First-principles data

[DD-RSH-CAM with spin-orbit coupling] MoTeSe (P-3m1): theoretical excess of the least direct gap over the band gap by DD-RSH-CAM = 0.57 eV
[r2SCAN meta-GGA] ThSr₂O₄ (Pbam), (111) slab: surface energy = 0.96 J/m2
[HSE06+D3] CuBe2AlTe4 (I-42m): net moment = 0.00 μB/atom
[r2SCAN meta-GGA] Na₂Dy₈Ge₆O₂₆ (P3̄): density = 6.84 g/cm³, energy above competing phases = 67 meV/atom
[r2SCAN+rVV10, against HSE06's band edges] SnTi₅Ag₁₂S₁₈ (C222₁), point defect Cl_S (remark: with a trapped carrier that spread in a larger cell): defect's deepest level, from the nearer band edge = 0.21 eV, dopant donor level below the conduction-band bottom = 0.21 eV
[r2SCAN meta-GGA] Nd₆La₁₃O₂₈ (R3m) (remark: 4f moments left out): largest atomic moment = 0.25 μB
[r2SCAN meta-GGA] Sc₃As₂S (Immm): shear modulus = 67 GPa, Young's modulus = 162 GPa
[r2SCAN+rVV10] In₃₀MnSiAs₃₂ (P4̄3m) (remark: the magnetic order is undecided): net moment = 0.00 μB/atom
[GGA-PBEsol] TiRbTe₂ (R3̄m): density = 5.36 g/cm³, energy above competing phases = 72 meV/atom, states at Fermi level = 0.27 per eV per atom
[HSE06 hybrid DFT] monoclinic strontium monoaluminate: theoretical band gap = 5.95 eV; vs measured: band gap 6.5 eV
[r2SCAN meta-GGA] SnIn₂Au₂ (P6₃/mmc): theoretical band gap = 0.00 eV
[r2SCAN meta-GGA] Y6N7 (Cm): volume = 14.3 Å³/atom
[r2SCAN+rVV10] chalcopyrite In₀.₅Ga₀.₅Sb: shear modulus = 28 GPa, Young's modulus = 71 GPa
[r2SCAN meta-GGA] ThEuSe₂ (R3̄m): mean surface energy of the equilibrium shape = 0.51 J/m², share of the equilibrium shape on its main form of face = 100 %, flatness of the equilibrium shape = 1, elongation of the equilibrium shape = 1.05, sphericity of the equilibrium shape = 0.81, formation energy of a 5 nm particle = -1.849 eV per atom
[r2SCAN+U, scaled to measurement] MgNaSbO₄ (I4̄2d), ion: Mn2+: energy of Mn²⁺'s emission from r2SCAN+U = 2.51 eV
[r2SCAN meta-GGA] BeLi₄O₃ (P1̄): net moment = 0.00 μB/atom